Simulation summary

GGA-PBEsol gives the P_Ge defect (site 5 of 6) in ordered Ge₀.₇₅Si₀.₂₅ [P3m1] (1 in 24) a ΔE_sub of 0.19 eV. GGA-PBEsol gives the (110) surface of chalcopyrite GeMgP₂ (4.1 Å film) (remark: doubtful: it includes the strain energy of another functional's geometry) a surface energy γ of 0.71 J/m^2. GGA-PBEsol predicts that the (112̄0) surface of ordered Ga₀.₇₅Al₀.₂₅As [R3m] (6.0 Å film) has an average nearest-neighbor distance of 2.442 Å, a height difference between the highest and lowest nuclei in the film of 4.485 Å and a minimum nearest-neighbour distance of 2.426 Å. HSE06@PBE predicts that 2H-CSi has a calculated maximum bandgap in the neighbourhood of the Fermi energy of 3.204 eV and a calculated energy gap between occupied and unoccupied states of 3.204 eV. In the lab, CSi (P63mc) shows a band gap of 3.3 eV (2H). r²SCAN predicts that the (112̄0) surface of C₂SiTa [R3m] (9.6 Å film) (remark: doubtful: it includes the strain energy of another functional's geometry) has a surface energy γ of 1.93 J/m^2. GGA-PBEsol gives the (111) surface of Cu2O [Pn-3m] (9.8 Å film) a calculated band-gap energy of 0.55 eV. Experimentally, bulk Cu2O (Pn-3m) has a band gap of 2.17 eV (0 K, direct). GGA-PBE predicts that the (112̄0) surface of CGeSi₂ [P3m1] (7.1 Å film) has an average nearest-neighbor distance of 1.999 Å, a height difference between the highest and lowest nuclei in the film of 6.549 Å and a minimum nearest-neighbour distance of 1.800 Å. GGA-PBE predicts that the (101̄0) surface of C₃NbTa₂ [P3̄m1] (10.9 Å film) (remark: doubtful: it includes the strain energy of another functional's geometry) has a surface energy γ of 3.44 J/m^2. GFN1-xTB (tight binding) predicts that MoNbS₂Se₂ [P3m1] (remark: doubtful: it relaxed to a cell whose proportions differ from the given one's by over 8%) has a density of electronic states g(E) within roughly 0.4 eV on either side of the Fermi level of 0.525 states/eV per atom. HSE06@PBE predicts that the (11-20) surface of HfSiC2 [P3m1] (10.1 Å film) has a conduction band minimum below the vacuum level of 2.10 eV. GGA-PBE gives Hf₂S [P6₃/mmc] a cell length a of 3.386 Å and a lattice constant c of 11.82 Å. In experiments on it, a = 3.377, c = 11.851 Å (powder, X-ray diffraction). GGA-PBEsol gives the (010) surface of PtSi₂Zr [Pmc2₁] (13.8 Å film) a density of electronic states g(E) within roughly 0.2 eV on either side of the Fermi level of 0.673 states/eV per atom. HSE gives the (112̄0) surface of AlAsIn₂Sb₂ [P3m1] (6.6 Å film) an ionization potential (IP) of 5.18 eV. HSE06@PBE gives ordered Ga₀.₅Al₀.₅N [P4/mmm] a calculated band-gap energy of 2.36 eV. HSE predicts that Ge substituting for Si in SiO2 [P6322] (1 in 12) has a calculated maximum bandgap in the neighbourhood of the Fermi energy of 7.013 eV and a calculated energy gap between occupied and unoccupied states of 7.013 eV. Experiment gives undoped SiO2 (quartz, P3121) a band gap of 9.0 eV (approximate). GLLB-SC predicts that CuI [P3m1] has a m_h* (harmonic average over directions) of 0.571 mₑ. Experimentally, CuI (γ, F-43m) has a hole mass of 1.4 m_e.